{"formula": "rhombohedral Sb2TeS2", "sg": "R3m, No. 160", "xc": "r²SCAN+rVV10", "atomic volume [Å^3/atom]": 26.9}
{"formula": "monoclinic Fe2O3", "sg": "C2/m, No. 12", "xc": "HSE06 hybrid DFT", "calculated band-gap energy [eV]": 2.47, "expt.": "Fe2O3 (hematite (corundum type), R-3c): band gap = 2.0 eV (literature experiment)"}
{"formula": "triclinic CuZr2MoN4", "sg": "P-1, No. 2", "xc": "r2SCAN meta-GGA", "mass per unit volume [g/cm^3]": 6.72, "energy relative to the most stable decomposition products [meV/atom]": 131, "atomization energy per atom [eV/atom]": 6.09}
{"formula": "Na7In2IO10", "sg": "C2/m", "xc": "r2SCAN meta-GGA", "ΔH_f [eV/atom]": -1.58}
{"formula": "GeNb2O7", "sg": "C2", "xc": "r²SCAN+rVV10", "net spin moment [Bohr magnetons per atom]": 0.00}
{"formula": "orthorhombic Hf2Se3", "sg": "Fddd, No. 70", "case": "(100)-oriented surface", "xc": "r2SCAN meta-GGA", "electron work function [eV]": 3.78}
{"formula": "orthorhombic XeBr2", "sg": "Pmma, No. 51", "case": "no spin", "xc": "r²SCAN+rVV10", "atomic volume [Å^3/atom]": 39.8}
{"formula": "monoclinic GaSiSb", "sg": "Pm, No. 6", "xc": "r²SCAN+rVV10", "net spin moment [Bohr magnetons per atom]": 0.00}